First-principles data

We ran PBEsol on ordered TiGe₀.₄Si₀.₆ (P2/m, No. 10) and found that its heat of formation is -0.56 eV/atom.
When BaAl₂Fe₂O₇ (P6₃/m, No. 176) (pressure: 4.5 GPa) is calculated with r²SCAN, the net magnetization is 0.83 μB per atom.
In experiments on CuSbS2 (Pnma), a = 6.016, b = 3.797, c = 14.499 Å (diffraction, on the paper's own axes). In experiments on CuSbS2 (chalcostibite, Pnma) at ambient pressure, the density is 4.95 g/cm³. When chalcostibite copper antimony disulfide (pressure: 3 GPa) is calculated with HSE06, the unit-cell parameter a is 5.944 Å, the length of lattice vector b is 3.748 Å, the c-axis length is 14.26 Å, the ρ is 5.216 g cm⁻³, the ⟨dNN⟩ is 2.327 Å and the shortest S–neighbor distance in the first coordination shell is 2.284 Å.
We ran PBEsol on MgAg₂GeSe₄ (Aem2, No. 39) and found that its relative energy vs. I-42m ordering is 61.93 meV/atom.
We ran optB88-vdW on RhCu₃Al₄ (P4/mmm, No. 123) and found that its calculated Eg is 0.00 eV.
When L12 Pt₃Ag (ε_[110] = +0.5%, uniaxial) is calculated with PBEsol (remark: doubtful), the average DOS within approximately ±0.2 eV of the Fermi level is 0.917 states/eV per atom.
When B19 NbPt ([010]–[001] shear strain: +3.6%) is calculated with HSE06, the average DOS within approximately ±0.2 eV of the Fermi level is 0.538 states/eV per atom and the mean Fermi speed is 7.336 10⁵ m/s.
When Sn2Pt2S3Se5 (Pm) is calculated with r²SCAN+rVV10, the ρ is 6.801 g cm⁻³, the ⟨dNN⟩ is 2.545 Å, the unit-cell parameter a is 6.418 Å, the length of lattice vector b is 3.708 Å, the ∠(a, c) of the conventional cell is 90.01 ° and the average of the 6 shortest interatomic distances from the Sn site is 2.659 Å.
We ran HSE06 on Sc5Hf3As8 (R-3m) and found that its average DOS within approximately ±0.4 eV of the Fermi level is 0.271 states/eV per atom.
We ran r²SCAN+rVV10 on PSiF₇ (P-1, No. 2) (remark: doubtful) and found that its conduction-band effective mass is 2.52 m₀.
When CsMg₃CdP₃ (Pmm2, No. 25) is calculated with PET-OMat-S (machine-learned potential), the arithmetic mean of the Voigt and Reuss shear moduli is 17.11 GPa, the aggregate Young's modulus Y (VRH) is 42.70 GPa, the νH is 0.247, the aggregate compressional wave velocity VP is 3.936 km s⁻¹, the vt (polycrystal) is 2.280 km s⁻¹ and the Debye temperature from elastic constants is 254.6 K.
When Mg₂Sc₂Pd₃Pt₉ (Cm, No. 8) (ordering with Cm symmetry, 42% of pairs unlike) is calculated with HSE06 (remark: doubtful: it includes the strain energy of another functional's geometry), the relative energy vs. I4/mmm ordering is -1.754 meV/atom.
When C₂Cl₄N₃P (Cmcm, No. 63) (pressure: 0.5 GPa) is calculated with evGW0@r²SCAN, the calculated Eg is 6.57 eV.
When ScTi4Mg5 (P4/mmm) is calculated with MS0 (remark: doubtful: it includes the strain energy of another functional's geometry), the heat of formation is 0.14 eV/atom.
We ran LDA on Ir₃B₂ (Imma, No. 74) and found that its average DOS within approximately ±0.2 eV of the Fermi level is 0.356 states/eV per atom.
When MnFe3Co2Ni2 (Amm2) (at 15 GPa) is calculated with SOGGA11, the net magnetization is 0.95 μB per atom.
When ordered Ga₀.₅In₁.₅NSb (Pm, No. 6) is calculated with sX-LDA, the calculated Eg is 0.00 eV.
When SrMnP (P4/nmm) (at 1.5 GPa) is calculated with LDA, the V/N is 20.1 Å3/atom.
When Ag₃CuS₂ (I4₁/a, No. 88) (+0.8% (001) biaxial strain) is calculated with PBEsol (remark: doubtful: the result may have an error that comes from the set-up or the analysis), the conduction-band effective mass is 0.54 m₀.
When NaNbF₃ (Imma, No. 74) is calculated with PBEsol (remark: doubtful: a missing or small moment may come from starting with too little spin, or none), the average DOS within approximately ±0.2 eV of the Fermi level is 0.625 states/eV per atom.
We ran r²SCAN on Ti₂NbSiGe₅ (C2, No. 5) and found that its unit-cell parameter a is 4.904 Å, its length of lattice vector b is 8.472 Å, its c-axis length is 6.759 Å, its ρ is 6.858 g cm⁻³, its ⟨dNN⟩ is 2.642 Å and its ∠(a, c) of the conventional cell is 90.05 °.
We ran HSEsol on GeTiO₃ (P4mm, No. 99) and found that its conduction-band effective mass is 0.40 m₀.
We ran r²SCAN on SrMoF₆ (R-3, No. 148) and found that its net magnetization is 0.25 μB per atom.
We ran r²SCAN on LaBi₂O₄Cl (P4/mmm, No. 123) (+0.5% (001) biaxial strain) and found that its V/N is 18.0 Å3/atom.
When Sn3Cd3SSe5 (P3m1) is calculated with HSE12s, the calculated Eg (direct) is 1.199 eV.
We ran r²SCAN on Ni₂CoGaO₆ (R3, No. 146) and found that its net magnetization is 0.20 μB per atom.
We ran r²SCAN on Ba₂Zr₂N₅ (P4/mmm, No. 123) (lattice fixed to that of Ba₂Zr₂O₅) and found that its average DOS within approximately ±0.2 eV of the Fermi level is 0.802 states/eV per atom.
When C₃H₇PO₂ (P-1, No. 2) (pressure: 1 GPa) is calculated with HSE06+D3, the maximum first-shell H–neighbour separation r_max is 1.409 Å and the relative change in volume ΔV/V0 is -9.542 %.
When Mn₅Ni (P6₃/mmc, No. 194) is calculated with PBEsol, the average DOS within approximately ±0.4 eV of the Fermi level is 1.299 states/eV per atom, the spin polarization around the Fermi energy is 11.37 % and the largest atomic spin magnetic moment is 2.632 Bohr magnetons.
We ran r²SCAN on BaPbMnO₄ (I4mm, No. 107) and found that its calculated Eg is 0.36 eV.
When Hf₂IrPtCu₂Al₂ (P-4m2, No. 115) (lattice fixed to that of Ti₂IrPtCu₂Al₂) is calculated with LAK, the calculated Eg is 0.00 eV.
When ordered Zr₀.₅Ti₀.₅GeO₄ (I-4, No. 82) (+2.4% (001) biaxial strain) is calculated with mBJ, the directionally averaged hole effective mass (harmonic mean) is 1.121 m₀.